First-principles data

1. cadmium beryllium telluride CdBeTe$_2$ in I-42d, no. 122: HSE06 calculated electronic band gap 2.73 eV
2. Nb$_2$PSe$_2$ in P2$_1$/m, no. 11: r²SCAN rigidity modulus 55 GPa, tensile modulus 135 GPa
3. barium zirconium sulfide Ba$_3$Zr$_2$S$_7$ in P2$_1$/m, no. 11: r2SCAN+rVV10 heat of formation -2.20 eV per atom
4. Co2NbGa in Fm-3m, face: (1 1 0): the study of a magnetic slab (r2SCAN) bulk-to-surface increase in magnetic moment Δμ of the most strongly magnetic species -0.18 Bohr magnetons
5. Sn$_6$Al$_3$PtPd$_5$Ni$_3$Hf$_9$Li$_3$ in Cm, no. 8: r2SCAN, from the elastic constants v$_L$ (polycrystal) 4.79 km s⁻¹, polycrystalline transverse sound velocity 2.70 km s⁻¹, θ$_D$ from the elastic constants C$_{ij}$ 338 K
6. Zn$_6$Ba$_5$Tl$_2$Li$_5$K$_5$GeF$_{36}$ in Cm, no. 8, neutral zinc vacancy, at the Zn-rich extreme: r²SCAN formation energy 0.34 eV
7. Al$_2$MgCaLi$_2$N$_4$ in Pc, no. 7: r2SCAN+U ΔSCF, scaled to measurement estimated lowest 4f→5d absorption energy of Ce³⁺ 1.90 eV
8. barium titanium oxide BaTi$_5$O$_{11}$ in P2$_1$/c, no. 14: r²SCAN volume 11.9 Å^3/atom [experiment: volume = 11.77 Å³/atom (diffraction)]
9. K2ZrO2(O2) in Cmcm: r²SCAN volume 16.5 Å^3/atom
10. K4Sr4BiV3O16 in P1: r2SCAN+U magnetization M 0.00 Bohr magnetons per atom
11. NiP in Cmc21: r²SCAN volume 12.4 Å^3/atom [experiment: NiP (Pbca): volume = 12.72 Å³/atom (diffraction)]
12. Ge2SiO6 in Pnma: r2SCAN+rVV10 electron effective mass for density of states calculations 0.38 m_e, m*$_{DOS}$,h 5.76 m_e, smallest splitting between the lowest and next conduction bands near the conduction band minimum 1.49 eV, minimum directional electron effective mass 0.31 m_e, electron effective mass in the heaviest direction 0.47 m_e, magnitude of the exchange splitting of the conduction band edge 0.00 eV
13. HgAl$_4$ intermetallic in R-3m, no. 166: r²SCAN calculated electronic band gap 0.00 eV
14. Na8Al6H2Si6O27 in P1: r²SCAN calculated smallest valence-to-conduction band separation at the same k-point 3.64 eV
15. SrAl2ThO6 in Cmcm: PBE0 volume 10.7 Å^3/atom
16. Fe$_2$Pd$_5$ intermetallic in C2/c, no. 15, (31-2) surface plane: r²SCAN electron work function 4.69 eV